crystal & symmetry & case & theory & remark & result & experimental value \\
\hline
cadmium tetraphosphide & No. 14 & - & RPBE & - & lattice constant a 5.405 Å; b-axis lattice constant 5.270 Å; c 7.793 Å; ∠(a, c) 99.46 deg & a = 5.27, b = 5.19, c = 7.66 Å (X-ray diffraction, on the paper's own axes) \\
CuHg(SeO$_3$)$_2$ & No. 14 & - & vdW-DF3-opt2 & in its own antiferromagnetic order & net spin moment 0.00 μB/atom & - \\
thulium nickel borocarbide & No. 139 & - & LAK & - & volume 10.8 Å^3/atom & - \\
CaAl2Si2O7(OH)2·H2O & Cmcm & - & HSE06+D3 & - & lattice constant a 5.781 Å; b-axis lattice constant 8.761 Å; c 13.049 Å & a = 5.854, b = 8.797, c = 13.139 Å (diffraction, on the paper's own axes) \\
LiZnN & F-43m & - & vdW-DF3-opt2 & - & lattice constant a 4.881 Å & a = 4.9 Å \\
bismuth thiophosphate & No. 73 & - & HSEsol & - & ΔH$_f$ -0.35 eV atom⁻¹ & - \\
zinc-blende copper(I) iodide & - & - & MS2 & - & volume 26.6 Å^3/atom & volume 29.08 Å³/atom (diffraction) \\
LiNO3 & R-3c & - & vdW-DF3-opt2 & - & theoretical energy gap 3.06 eV & - \\
D03 triiron silicide & - & - & HSE06 hybrid DFT & - & ΔH$_f$ -0.12 eV atom⁻¹ & formation enthalpy -94.13 kJ/mol \\
cubic cesium lead chloride & No. 221 & - & r2SCAN+rVV10 & - & cohesive energy 3.37 eV atom⁻¹ & - \\
rutile zinc fluoride & No. 136 & - & DFT (PBEsol) & - & bulk modulus B 110 GPa & bulk modulus 109.57 GPa (rutile, 298 K, isothermal, Hill average of single-crystal constants, ultrasonic pulse) \\
ordered Ba$_{0.5}$Sr$_{0.5}$TiO$_3$ & No. 225 & - & vdW-DF-cx & - & ΔH$_f$ -3.32 eV atom⁻¹ & - \\
BaCuTeF & No. 129 & on the r2SCAN structure & r2SCANh & - & theoretical E$_g$ (direct) 1.87 eV & band gap 2.3 eV (298 K, bulk sample) \\
ZrSiO4 & I41/amd & on the r2SCAN structure & r2SCANh & - & theoretical energy gap 6.18 eV & band gap 6.5 eV (body-centred tetragonal, approximate) \\
HgTe & F-43m & - & BEEF-vdW & - & rigidity modulus μ of the isotropic aggregate 11.0 GPa; E$_{iso}$ 29.4 GPa; orientation-averaged Poisson's ratio 0.333; elastic stiffness constant C$_{11}$ 37.4 GPa; elastic stiffness constant C$_{12}$ 25.2 GPa; elastic stiffness constant C$_{13}$ 25.2 GPa & shear modulus 14.7 GPa, Young's modulus 39.4 GPa (290 K, Hill average from single-crystal stiffnesses), Poisson's ratio 0.344 (isotropic average of measured elastic constants), C11 54.1 GPa (300 K), C12 36.76 GPa (single crystal, 290 K, ultrasonic) \\
antimony trifluoride & No. 40 & - & DFT (PBEsol) & - & lattice constant a 7.031 Å; b-axis lattice constant 7.436 Å; c 4.983 Å & a = 7.26, b = 7.46, c = 4.95 Å (single crystal, single-crystal diffraction, on the paper's own axes) \\
Sr3Cu2Sc2O5S2 & I4/mmm & - & DFT (PBEsol) & - & ΔH$_f$ -2.49 eV atom⁻¹ & - \\
beryllium aluminum silicate & No. 192 & - & revPBE+D3 & - & static ε$_r$ 5.5 & static permittivity 6.75 (beryl) \\
zinc cobaltite & No. 227 & - & DFT-LDA & without LO-TO splitting & highest optical phonon frequency at Γ 720 cm⁻¹ & ZnCo2O4 (spinel, Fd-3m): highest zone-centre phonon 686.31 cm⁻¹ (A1g, Raman-active modes only, cation-disordered electrodeposited film) \\
LiSrBO$_3$ & No. 14 & - & DFT-LDA & - & ΔH$_f$ -2.94 eV atom⁻¹ & - \\
sodium borohydride & No. 137 & - & r2SCAN meta-GGA & - & cohesive energy 3.15 eV atom⁻¹ & - \\
BaMn$_2$Sb$_2$ (barium manganese antimonide) & No. 139 & - & BLYP & in its own antiferromagnetic order & net spin moment 0.00 μB/atom & - \\
monoclinic zirconia & No. 14 & - & revPBE & - & lattice constant a 5.219 Å; b-axis lattice constant 5.261 Å; c 5.417 Å; ∠(a, c) 99.72 deg & a = 5.145, b = 5.208 Å (monoclinic (baddeleyite), on the paper's own axes) \\
orthorhombic BeSiN2 & Pna21 & - & PBEsol, Reuss's bound at 300 K, on the crystal relaxed again in that & - & bulk modulus B 220 GPa & - \\
vanadium(III) chloride & No. 148 & - & rVV10 & - & ΔH$_f$ -1.46 eV atom⁻¹ & formation enthalpy -1.45 eV/atom (298 K) \\
dolomite CaMg(CO3)2 & R-3 & - & PBE0 & - & rigidity modulus μ of the isotropic aggregate 47.2 GPa; E$_{iso}$ 121 GPa; orientation-averaged Poisson's ratio 0.287; elastic stiffness constant C$_{11}$ 205 GPa; elastic stiffness constant C$_{12}$ 68.6 GPa; elastic stiffness constant C$_{13}$ 57.9 GPa & shear modulus 45 GPa (dolomite), Young's modulus 116.6 GPa (dolomite), Poisson's ratio 0.3 (dolomite, isotropic polycrystalline average), C11 204.1 GPa (Brillouin scattering), C12 68.5 GPa (Brillouin scattering), C13 57.4 GPa (dolomite) \\
BaGd2ZnO5 & Pnma & - & revPBE & - & ΔH$_f$ -2.65 eV atom⁻¹ & - \\
K$_2$CuIn$_3$Se$_6$ (potassium copper indium selenide) & No. 15 & - & r2SCAN meta-GGA & - & lattice constant a 11.545 Å; b-axis lattice constant 11.557 Å; c 21.388 Å; ∠(a, c) 97.85 deg & - \\
Ti$_3$GeC$_2$ MAX phase & - & - & r2SCAN+D4 & - & lattice constant a 3.083 Å; c 17.759 Å & a = 3.07, c = 17.76 Å \\
skutterudite EuRu$_4$Sb$_{12}$ & - & - & HSE06+D3 & - & lattice constant a 9.146 Å & a = 9.282 Å (X-ray diffraction) \\
Ruddlesden-Popper strontium orthotitanate & No. 139 & - & r2SCAN0 & - & ΔH$_f$ -3.38 eV atom⁻¹ & formation enthalpy -2288 kJ/mol (298 K, Kubaschewski's thermochemical tables) \\
Ba2YCu4O8 & Cmmm & - & vdW-DF2 & - & bulk modulus B 92 GPa & bulk modulus 112 GPa (124, 301 K, high-pressure x-ray diffraction) \\